Simulation summary

6H-SiC (space group P6_3mc) was studied in r2SCAN (remark: doubtful: it includes the strain energy of another functional's geometry), where its enthalpy of formation equals -0.4 eV atom⁻¹. Experiment gives it a formation enthalpy of -65.2 kJ/mol (6H, 298 K).
AlAsO4 (space group I-4) (-1.6% biaxial strain in the (001) plane) was studied in PBEsol, where its a equals 5.040 angstrom, its c-axis length equals 7.652 angstrom, its ρ_calc equals 2.834 g/cc, its ⟨d_NN⟩ equals 1.706 angstrom, its shortest bond length from O to its first coordination sphere equals 1.696 angstrom and its distance from O to its farthest first-shell neighbor equals 1.756 angstrom. When unstrained AlAsO4 (P3121) is measured, the density is 3.25 g/cm³.
AgCo2 (space group P-3m1) (cell parameters taken from RhCo2) was studied in PBE (remark: without LO-TO splitting), where its top zone-centre optical mode equals 324 cm-1.
Within PBE, Zr2IrRuNi2Si4 (space group C222) is found to have a volume of 15 Å³/atom.
Mg2AsBr (space group R3m) (pressurized to 4 GPa) was studied in GW (G₀W₀@PBEsol), where its calculated minimum vertical band gap equals 0.880 eV.
Within rev-vdW-DF2, Ti2SiGe (space group Pmmm) is found to have a volume of 15 Å³/atom.
AgLiTaNbO6 (space group R3) was studied in PBE, where its average electron effective mass equals 1.80 mₑ.
Within PBEsol, Cu2CoPtAl4 (space group Cmmm) (-1% biaxial strain in the (100) plane) is found to have a distance from Pt to its farthest first-shell neighbor of 2.993 angstrom and a relative change in the (100) interplanar spacing of 1.639 %.
ThGeSe (space group I4/mmm) (uniaxial strain ε = +2.4% along [100]) was studied in PBEsol (remark: doubtful), where its mean density of states in a window of roughly ±0.2 eV centred on E_F equals 0.199 states/eV per atom.
Within PBEsol, NaInO2 (space group R-3m) (uniaxial strain ε = -2% along [11-20]) is found to have a volume of 12 Å³/atom.
GeSiO4 (space group I-4m2) (on the lattice of SnSiO4) was studied in mBJ, where its average electron effective mass equals 0.34 mₑ.
ordered MoS1.75Se0.25 (space group Pm) (ε_biax = -1.5% in the (001) plane) was studied in GFN1-xTB (tight binding) (remark: doubtful: it relaxed to a cell whose proportions differ from the given one's by over 8%), where its volume equals 18 Å³/atom.
Within LDA, ordered NiS0.5Se0.5 (space group P3m1) is found to have a volume of 16 Å³/atom.
Within PBEsol, Co2PtNiSi4 (space group Pm) (ε_biax = -1% in the (010) plane) is found to have a distance from Si to its farthest first-shell neighbor of 2.701 angstrom and a relative change in the (010) interplanar spacing of 1.403 %.
Within PET-OMAD-S (machine-learned potential), ilmenite-type MgSnO3 is found to have a volume of 11 Å³/atom.
ZrSi3C2Ge2 (space group Cmm2) was studied in PBE, where its volume equals 16 Å³/atom.
Within PET-OMAD-S (machine-learned potential), a two-dimensional crystal of InS is found to have a mean 2D Young's modulus of 24.50 N/m.
WV3Si2Ge2 (space group Pm) was studied in rev-vdW-DF2, where its mean density of states in a window of roughly ±0.2 eV centred on E_F equals 0.644 states/eV per atom.
ordered In0.75Ga0.25Te0.5S0.5 (space group P3m1) was studied in r2SCAN+D3(BJ), where its harmonic average of the effective mass of holes over crystal directions equals 0.342 mₑ.
Within PBE, Ni3Cu3Sn2 (space group Pm) (pressurized to 6 GPa) is found to have a calculated bandgap of 0.0 eV.
Within PBEsol, ordered Sn0.2Si0.8C (space group P3m1) (ε_biax = +0.75% in the (0001) plane) is found to have a harmonic average of the effective mass of holes over crystal directions of 0.599 mₑ, a strain energy per atom of 1.875 meV per atom and an avg. in-plane stress (+ = tension) of 3.672 GPa.
Within PBEsol, ZrPtGe2 (space group Pmc2_1) is found to have a mean density of states in a window of roughly ±0.2 eV centred on E_F of 0.493 states/eV per atom.
Within PBE, PtNi (space group R-3m) (cell parameters taken from PtCu) is found to have a mean density of states in a window of roughly ±0.2 eV centred on E_F of 1.529 states/eV per atom, an average Fermi velocity of 3.156 10⁵ m/s, a degree of spin polarisation around E_F of -69.06 % and a maximum site-projected spin moment of 0.817 Bohr magnetons. Experimentally, unstrained Ni0.5Pt0.5 (alloy, Fm-3m) has an ordered moment of 0.28 μB (for Ni, magnetic diffuse neutron scattering).
ordered In0.5Ga1.5TlP3 (space group P-4m2) was studied in PET-OMAD-S (machine-learned potential) (remark: without LO-TO splitting), where its top zone-centre optical mode equals 341 cm-1.
PtRu5 (space group P-3m1) was studied in r2SCAN (remark: doubtful: it includes the strain energy of another functional's geometry), where its enthalpy of formation equals 0.1 eV atom⁻¹.
Within PBE, Au2Se3 (space group Fdd2) is found to have a lowest zone-centre optic mode frequency (negative when imaginary) of 49.48 cm-1.
SnTiS3Se (space group P3m1) (pressurized to 6 GPa) was studied in vdW-DF-cx, where its mean density of states in a window of roughly ±0.2 eV centred on E_F equals 0.441 states/eV per atom.
Within r2SCAN, cubic SrZrO3 (space group Pm-3m) is found to have a ρ_calc of 5.268 g/cc, a ⟨d_NN⟩ of 2.247 angstrom, an a of 4.151 angstrom and a shortest Zr nearest-neighbor distance of 2.075 angstrom. Measurements on it find a density of 5.48 g/cm³ (cubic, theoretical density) and a = 4.154 Å (cubic perovskite, high-temperature phase, stable above 1360 K).
ordered Sn0.25Si0.75O2 (space group P2/m) was studied in PBEsol, where its shortest bond length from Si to its first coordination sphere equals 1.785 angstrom and its distance from Si to its farthest first-shell neighbor equals 1.831 angstrom.
hexagonal WN (space group P-6m2) (cell parameters taken from WC) was studied in WC+SOC, where its mean density of states in a window of roughly ±0.2 eV centred on E_F equals 0.529 states/eV per atom and its average Fermi velocity equals 6.514 10⁵ m/s.
CSi3 (space group Fmm2) was studied in PBE, where its volume equals 16 Å³/atom.
Mg2Br3I (space group P3m1) was studied in PBE+D3(BJ), where its average electron effective mass equals 0.29 mₑ.